Ga5N2P2As (space group Imm2) by GGA-PBEsol (remark: without LO-TO splitting) → highest optical phonon frequency at Γ 497 cm^-1
LaCuOS (space group P4/nmm) by GGA-PBEsol → calculated band-gap energy 1.57 eV; vs observed: band gap 3.14 eV (tetragonal layered LaCuOS-type, powder, optical absorption edge)
Sc4GaN5 (space group I4/m) by HSE → calculated minimum direct energy gap 2.434 eV
Pb3S2Se (space group C2/c), -1.6% biaxial strain in the (001) plane by r²SCAN → strain energy per atom 3.620 meV per atom, average in-plane stress (σxx + σyy)/2 (tensile > 0) -1.334 GPa
Au2CrO2 (space group P-3m1), biaxially strained by -1% in the (0001) plane by GGA-PBEsol (remark: without LO-TO splitting) → highest optical phonon frequency at Γ 545 cm^-1
NiLa3O (space group Pm-3m) by SevenNet-l3i5 (machine-learned potential) → bulk modulus B0 47 GPa
CaIr2O6 (space group P-31m), constrained to the BaIr2O6 lattice by r²SCAN → average DOS within approximately ±0.2 eV of the Fermi level 0.528 states/eV per atom, spin polarization near EF -92.87 %, largest on-site spin moment 1.093 Bohr magnetons
Ti3TaAl4 (space group C2/m) by r²SCAN → λep 0.416, electron mean free path at 300 K 6.402 nm